When Li4OsO5 [I4/m] is calculated with r²SCAN, the field gradient Vzz (Li) is -0.123 ×10²¹ V/m², the field gradient's asymmetry (Li) is 0.42, the quadrupole coupling size (Li) is 0.119 MHz and the highest NQR line (Li) is 0.061 MHz.
When CaCo4As12 [Im-3] is calculated with r²SCAN, the field gradient Vzz (Ca) is 0.00 ×10²¹ V/m², the field gradient Vzz (Co) is -0.97 ×10²¹ V/m², the field gradient's asymmetry (Co) is 0.00, the quadrupole coupling size (Co) is 9.89 MHz, the highest NQR line (Co) is 2.12 MHz and the field gradient Vzz (As) is -12.2 ×10²¹ V/m².
When BaPd2Ga [R-3m] is calculated with r²SCAN, the bulk modulus is 59 GPa.
When K2CeErSe4 [P2/m] is calculated with r2SCAN+rVV10, the distance to the next valence band of its spin is 1.49 eV and the distance to the valence top of the other spin is 1.50 eV.
We ran r²SCAN on TaGa2 [I41/amd] and found that its interband ε2 (0.5 eV) is 26, its interband ε2 (0.75 eV) is 22, its interband ε2 (1 eV) is 30, its interband ε2 (1.25 eV) is 36, its interband ε2 (1.5 eV) is 36 and its interband ε2 (2 eV) is 27.
When Li2LaCeS4 [P2/m] is calculated with r²SCAN, the effective density of valence states at 300 K is 1.4e+21 per cm³, the distance to the next valence band of its spin is 1.83 eV and the distance to the valence top of the other spin is 1.87 eV.
When Mg14ZnSn [P-6m2] is calculated with r²SCAN, the mean Bader basin volume (Mg) is 12.7 Å³, the mean Bader basin volume (Zn) is 42.4 Å³ and the mean Bader basin volume (Sn) is 55.6 Å³.
When Ba4Pt3Au [Pmm2] is calculated with r²SCAN, the colour CIELAB (L*) is 72, the colour CIELAB (a*) is -1, the colour CIELAB (b*) is -1 and the colour CIELAB (C*) is 2.
We ran r²SCAN on Hf3Ni4Ge4 [Immm] and found that its states at Fermi level with spin-orbit coupling is 0.31 per eV per atom.
We ran r2SCAN+rVV10 on PdSe6Br2 [P-1] and found that its mean electron mass is 0.95 m_e.
When Li3P7 [P212121] is calculated with HSE, the theoretical band gap is 2.53 eV.
We ran r²SCAN on Ba2Pt3ZnGa4 [P-4m2] and found that its mean Bader basin volume (Ba) is 24.4 Å³, its mean Bader basin volume (Pt) is 26.7 Å³, its mean Bader basin volume (Zn) is 17.5 Å³ and its mean Bader basin volume (Ga) is 16.5 Å³.
We ran r2SCAN+U on TiP3O9 [Cc] and found that its volume is 12.9 Å³/atom.
We ran r²SCAN on Mn3ZnN antiperovskite and found that its bulk modulus is 132 GPa.
When Ba2Mg4Ga3Al [P-4m2] is calculated with r²SCAN, the mean Bader basin volume (Ba) is 29.6 Å³, the mean Bader basin volume (Mg) is 9.7 Å³, the mean Bader basin volume (Ga) is 42.9 Å³ and the mean Bader basin volume (Al) is 37.1 Å³.
We ran r²SCAN on Pd8Au2B [Imm2] and found that its nearest neighbours (Pd–B) is 2.11 Å and its nearest neighbours (Pd–Au) is 2.75 Å.
When TiAu6Al [C2/m] is calculated with r²SCAN, the quadrupole coupling size (Al) is 4.34 MHz and the highest NQR line (Al) is 1.15 MHz.
When Ba2PuPoO6 [P-1] is calculated with r2SCAN+U, the volume is 16.9 Å³/atom.
When HgSb2 [I41/amd] is calculated with r2SCAN+rVV10, the volume is 26.7 Å³/atom.
We ran r²SCAN on Pt2Au [P-3m1] and found that its unscreened plasma energy of free electrons is 7.08 eV, its least unscreened plasma energy over polarisations is 6.32 eV, its plasmonic quality −ε1/ε2 at 633 nm is 0.87, its sunlight absorbed by an opaque piece is 25 %, its daylight through a 10 nm film is 22 % and its width of hyperbolic range is 0.00 eV.
In experiments on HfCo2 (Fd-3m), the formation enthalpy is -118.2 kJ/mol (298 K, direct synthesis calorimetry). When C15 HfCo2 [Fd-3m] is calculated with r²SCAN, the energy of formation is -0.28 eV/atom.
We ran r2SCAN shifted to the HSE06 gap on NaFeAlH6 [P312] and found that its refractive index at long wavelengths is 1.89, its electronic permittivity is 3.58, its refractive index at 589 nm is 1.94, its birefringence at long wavelengths is 0.199, its birefringence at 589 nm is 0.228 and its Abbe number is 25.
We ran r²SCAN on Ba4Zr3O10 [I4/mmm] and found that its mean Bader charge (Ba) is 1.56 e, its mean Bader charge (Zr) is 2.63 e and its mean Bader charge (O) is -1.41 e.
We ran r²SCAN on Mg2In3Sn4 [C2/m] and found that its resistivity times mean free path along worst axis is 32.0 ×10⁻¹⁶ Ω m².
When Ti8In [I4/mmm] is calculated with r²SCAN, the states at the Fermi level per eV per atom of its element (Ti 3d) is 0.88, the states at the Fermi level per eV per atom of its element (In 5s) is 0.033 and the states at the Fermi level per eV per atom of its element (In 5p) is 0.25.
When Sc3TiRu4 [R-3m] is calculated with r²SCAN, the absorption of a small sphere in water (400 to 700 nm) is 11 μm²/μm³ and the absorption of a small sphere in water (700 to 1350 nm) is 9.1 μm²/μm³.
When Ni5(SeO3)4Cl2 [P-1] is calculated with r2SCAN+U, the energy above hull is 0.0 meV/atom and the density is 4.35 g/cm³.
When CaY3Pt4 [Pm] is calculated with r²SCAN, the mean Bader basin volume (Ca) is 13.2 Å³, the mean Bader basin volume (Y) is 15.3 Å³ and the mean Bader basin volume (Pt) is 29.7 Å³.
We ran r2SCAN+rVV10 shifted to the HSE06 gap on TlHoSe2 [R-3m] and found that its refractive index at long wavelengths is 2.76, its electronic permittivity is 7.59, its refractive index at 589 nm is 3.02, its birefringence at long wavelengths is 0.107, its birefringence at 589 nm is 0.140 and its onset of direct absorption at 1 per μm is 2.83 eV.
We ran HSE on CaYbI4 [C2/m] and found that its theoretical least direct gap is 3.12 eV, its theoretical band gap with spin-orbit coupling is 2.50 eV and its theoretical least direct gap with spin-orbit coupling is 2.51 eV.
We ran r²SCAN on Ta2SeS2 [P21/m] and found that its plasma frequency is 2.05 eV, its rms Fermi velocity is 2.69 ×10⁵ m/s, its resistivity times mean free path is 38.1 ×10⁻¹⁶ Ω m², its lowest plasma frequency is 0.73 eV, its highest plasma frequency is 2.92 eV and its resistivity times mean free path along best axis is 21.6 ×10⁻¹⁶ Ω m².
When BaRuTeO6 [P312] is calculated with r²SCAN, the sizes of spin moments (with spin-orbit coupling, Ru) is 1.16 μB.